DFT results

compound & symmetry & lab value & theory & cell volume per atom [A^3/atom] \\
\hline
rhombohedral barium cerate & R-3c & volume 17.32 Å³/atom (diffraction) & DFT-r2SCAN & 17.2 \\